PBE predicts that hexagonal CrMo₂N₄Ta in P-6m2 (uniaxial [11-20] strain of -2.25%) has a density of states N(E) averaged over approximately E_F ± 0.2 eV of 0.452 states/eV per atom.
PBE0 predicts that tetragonal Ca₂NbO₆Sc in P4/mmm has a calculated direct gap E_g,dir of 3.391 eV.
PBEsol gives rhombohedral LaRh₃ in R-3m (at p = 12 GPa) a density of states N(E) averaged over approximately E_F ± 0.4 eV of 0.888 states/eV per atom.
r2SCAN gives cubic Au₂Bi in Fd-3m a ρ_calc of 15.48 g/cm3, an average nearest-neighbour interatomic distance of 3.002 Å, a unit-cell edge length a of 8.028 Å and a mean distance between the bismuth site and the 16 closest atoms of 3.365 Å. When it is measured, the density is 15.891 g/cm³ (maldonite, Cu2Mg type, 298 K, X-ray density) and a = 7.958 Å.
SevenNet-0 (machine-learned potential) gives MoHfC2 in P-3m1 a volume of 11.8 Å3/atom.
WC predicts that Sn4GeSi7 in Cm has a ΔE_f of 0.16 eV/atom.
MACE-MPA-0 (machine-learned potential) predicts that trigonal Pb₃SSe₂ in P-3m1 has a lowest Γ-point phonon frequency excluding acoustic modes (imaginary reported as negative) of 34.66 cm⁻¹.
PBEsol predicts that orthorhombic HfN₅Nb₂Zr₂ in Immm (under biaxial strain of +3% in the (001) plane) has a density of states N(E) averaged over approximately E_F ± 0.2 eV of 0.416 states/eV per atom, a strain energy E_s of 29.16 meV per atom and a mean in-plane stress (negative in compression) of 13.84 GPa.
AM05 gives trigonal Al₂In₃N₆Sc in P31m a volume of 13.6 Å3/atom.
r2SCAN predicts that orthorhombic scandium aluminate (ScAlO₃) in Imma (in the unit cell of LuAlO₃) has a calculated electronic band gap of 3.74 eV.
PBEsol gives monoclinic Hg₂MgTe₄Zn in Pm (at p = 3 GPa) a volume of 30.6 Å3/atom.
PBEsol predicts that orthorhombic HfSi₄Ti₂Zr in Pmm2 has a volume of 16.0 Å3/atom.
HSE06@PBE predicts that BeZnSnGeP4 in I-4 (+0.75% shear strain between [001] and [110]) has a calculated electronic band gap of 1.76 eV.
LDA predicts that a sheet of Bi₂Se₂Te (-1.6% in-plane biaxial strain) has a lowest Γ-point phonon frequency excluding acoustic modes (imaginary reported as negative) of 42.25 cm⁻¹.
PBE gives tetragonal barium ditelluride (BaTe₂) in I4/mcm (under biaxial strain of +1% in the (001) plane) (remark: without LO-TO splitting) a highest phonon wavenumber at q = 0 (without LO–TO splitting) of 166 cm⁻¹.
PET-MAD-S 1.6 (machine-learned potential) gives orthorhombic IrNbPtTa₅ in Pmm2 (under biaxial strain of +2% in the (100) plane) a strain energy E_s of 14.20 meV per atom and a mean in-plane stress (negative in compression) of 6.510 GPa.